| Crystal | Symmetry | Case | Functional | Remark | Result | expt. |
|---|---|---|---|---|---|---|
| Al1 Cu2 Ta1 | P4/mmm | - | DFT-HSE06 | - | calculated band gap 0.00 eV | - |
| Bi2 K2 Mg1 Sr1 | P-4m2 | - | DFT-HSE06 | without LO-TO splitting | maximum zone-center phonon frequency (no LO-TO splitting) 182 cm-1 | - |
| Au1 Ca2 Pt1 | P4/mmm | - | WC | - | atomic volume 21.8 Å3/atom | - |
| B6 Hf2 Si1 | P6/mmm | - | DFT-PBEsol | - | enthalpy of formation -0.44 eV per atom | - |
| HfTiB4 | P6/mmm | - | DFT-HSE06 | - | enthalpy of formation -1.11 eV per atom | - |
| Hg1 Mg3 S4 | P-43m | - | EV93 | - | direction-averaged optical dielectric constant 4.484; n_avg (long-wavelength limit, mean over directions) 2.118; birefringence n∥ − n⊥ relative to the optic axis 0.000 | - |
| S2 Se2 Sn1 Ti1 | Pm | - | rVV10 | - | compression modulus 31 GPa | - |
| c-BAs | - | -2% [001] uniaxial strain | GW (G₀W₀@PBEsol) | - | calculated Eg^dir 3.876 eV | unstrained BAs (F-43m): smallest direct gap = 4.12 eV (298 K, ellipsometry) |
| RbLiHgTe2 | Cmme | - | DFT-PBEsol | - | atomic volume 33.3 Å3/atom | - |
| Ca2RuN2 | I4/mmm | - | DFT-r2SCAN | - | atomic volume 16.0 Å3/atom | - |
| Ca1 Se2 Y1 | P4/mmm | - | DFT (LDA) | - | density of states within about 0.2 eV of the Fermi energy 0.288 states/eV per atom; ⟨vF⟩ 8.080 10⁵ m/s; arithmetic mean of the Voigt and Reuss shear moduli 45.81 GPa; polycrystalline Young's modulus (Hill) 114.4 GPa; elastic stiffness constant C11 132.5 GPa; elastic stiffness constant C12 77.37 GPa | - |
| In2 La3 Zn1 | P4/mmm | - | optB88-vdW | - | enthalpy of formation -0.48 eV per atom | - |
| C1 Ga1 Nb1 Ti1 | P-6m2 | - | DFT (LDA) | - | enthalpy of formation -0.73 eV per atom | - |
| Ge1 Se1 Sn1 Te1 | Pmc21 | - | r2SCAN+rVV10 | - | reciprocal of the direction-averaged inverse hole effective mass 0.332 mₑ; arithmetic mean of the Voigt and Reuss shear moduli 18.52 GPa; polycrystalline Young's modulus (Hill) 44.97 GPa; ν (Hill average) 0.214 | - |
| Ni3 Pb1 | P63/mmc | - | DFT-HSE06 | - | calculated band gap 0.00 eV | - |
| Rh1 Ta2 W1 | Fm-3m | - | DFT-r2SCAN | - | mass density 16.50 g cm⁻³; mean nearest-neighbor separation 2.768 angstrom; unit-cell edge length a 6.392 angstrom; average distance from the Rh site to its 8 nearest neighbors 2.768 angstrom | - |
| Br2 Cl1 Cs3 | P-3m1 | - | DFT-r2SCAN | - | enthalpy of formation -2.16 eV per atom | - |
| B1 S1 Zr2 | P63/mmc | - | DFT-HSE06 | - | calculated band gap 0.00 eV | - |
| Nb1 Sc2 Zn1 | P4/mmm | - | PET-MAD-S 1.6 (machine-learned potential) | - | enthalpy of formation -0.10 eV per atom | - |
| spinel ZnGa2O4 | Fd-3m | -1.5% uniaxial strain along [111] | HSE06+BSE | - | n(589 nm) with excitonic effects 2.017 | unstrained ZnGa2O4 (Fd-3m): refractive index = 1.91 (spectroscopic ellipsometry) |
| Se3 Sr2 | I41md | under an applied pressure of 3 GPa | PET-OMat-S (machine-learned potential) | without LO-TO splitting | maximum zone-center phonon frequency (no LO-TO splitting) 213 cm-1 | - |
| S2 Se3 Te2 Zn7 | R3m | - | DFT-PBEsol | - | compression modulus 62 GPa | - |
| YScNb2Ge2 | P4mm | - | DFT-HSE06 | - | density of states within about 0.2 eV of the Fermi energy 0.881 states/eV per atom | - |
| antifluorite Li2S | - | - | TPSS | - | calculated Eg^dir 4.393 eV | - |
| Ge1 Hf1 | Fm-3m | - | DFT-r2SCAN | - | atomic volume 19.8 Å3/atom | - |
| Al3 Co6 Cr1 V2 | Immm | - | PET-OMat-S (machine-learned potential) | - | arithmetic mean of the Voigt and Reuss shear moduli 109.2 GPa; polycrystalline Young's modulus (Hill) 275.3 GPa; highest Gamma-point phonon wavenumber of the calculated cell 380.8 cm-1; energy of mixing ΔE_mix (reference states: CrCo2Al and VCo2Al, both in space group Fm-3m) -9.793 meV/atom; ν (Hill average) 0.261; aggregate compressional wave velocity VP 6.991 km s⁻¹ | - |
| Ge1 Ta1 Ti1 | I4/mmm | - | DFT-PBEsol | - | elastic stiffness constant C33 329.2 GPa; elastic stiffness constant C44 71.46 GPa; ν (Hill average) 0.312; aggregate compressional wave velocity VP 5.173 km s⁻¹; transverse wave speed cT in a polycrystalline solid 2.703 km s⁻¹; Debye temperature from elastic constants 358.3 K | - |
| As2 La2 O2 Pd1 Zn1 | P-4m2 | (110) in-plane biaxial strain of +1.6% | MACE-MPA-0 (machine-learned potential) | without LO-TO splitting | maximum zone-center phonon frequency (no LO-TO splitting) 408 cm-1 | - |
| TeSbI | P21/m | - | DFT (LDA) | - | highest Gamma-point phonon wavenumber of the calculated cell 177.3 cm-1 | - |
| Ag3 Au1 Nb1 | Cm | - | PBEsol+DMFT | - | long-time d-shell moment in the paramagnet (maximum over sites) 0.720 μ_B; highest instantaneous on-site magnetic moment of the d electrons 1.960 μ_B; m*/m_band 1.407 | - |
| Ag3 Cr1 S4 | P-43m | cell parameters taken from CrAg3Se4 | PBEsol+DMFT | - | long-time d-shell moment in the paramagnet (maximum over sites) 1.470 μ_B; highest instantaneous on-site magnetic moment of the d electrons 2.272 μ_B; m*/m_band 2.165 | - |
| Ag1 Cu1 S4 Tl2 | I-42m | (001) in-plane biaxial strain of +3.6%, no out-of-plane cell relaxation | DFT-HSE06 | - | strain energy per atom 22.55 meV/atom; average of the two in-plane principal stresses (tension taken as positive) 3.869 GPa | - |